Calculated properties

Task: estimate the HSE06+D3 result for CoTa2O6 (P42/mnm) (remark: D3 may have made this false).
Answer: ΔE_f -2.6 eV/atom

Q: What does B3LYP give for orthorhombic SiS2 (remark: it relaxed far from the starting structure)?
A: The unit cell dimension a is 9.670 Å, the b-axis length is 16.685 Å and the c lattice constant is 5.639 Å.
Experiment gives SiS2 (Ibam) a = 5.564 Å (structure determination, on the paper's own axes).

Q: What does vdW-DF3-opt2 give for NaCl-type LiBr (remark: without LO-TO splitting)?
A: The maximum zone-center phonon frequency (no LO-TO splitting) is 175 1/cm.
In experiments on LiBr (Fm-3m), the highest zone-centre phonon is 170 cm⁻¹ (film, far-infrared transmission).

Task: estimate the r2SCAN result for LiV3O8 (P21/m) (remark: the highest of several in any direction).
Answer: long-wavelength LO phonon frequency ω_LO 1065 1/cm

Task: estimate the BLYP result for fluorite CdF2.
Answer: unit cell dimension a 5.533 Å
Experimentally, it has a = 5.41 Å (CaF2 type).

Task: estimate the r2SCAN+D4 result for dimorphite (As4S3).
Answer: ΔE_f -0.1 eV/atom

Task: estimate the B3LYP result for LiMgVO4 (Cmcm).
Answer: unit cell dimension a 5.673 Å, b-axis length 8.624 Å and c lattice constant 6.242 Å
Measurements on it find a = 5.628, b = 8.612, c = 6.238 Å (293 K, diffraction, on the paper's own axes).

Q: What does PBEsol give for Ba6BiB3S12 (P21/c)?
A: The volume is 25 Å^3/atom.
In experiments on it, the volume is 25.68 Å³/atom (293 K, diffraction).

Task: estimate the HSE06 result for green phase BaEr2CuO5 (remark: 4f moments left out).
Answer: m_spin(Cu) 0.71 Bohr magnetons

Task: estimate the PBE result for tetragonal TlSe (I4/mcm).
Answer: volume 30 Å^3/atom
When it is measured, the volume is 28.02 Å³/atom (diffraction).

Q: What does MS2 give for orthorhombic perovskite NaMnF3?
A: The ΔE_f is -2.6 eV/atom.

Task: estimate the vdW-DF-cx result for NaSmP2S6 (P21/c).
Answer: volume 21 Å^3/atom
Experimentally, NaSmP2S6 (P21/c) has a volume of 21.80 Å³/atom (diffraction).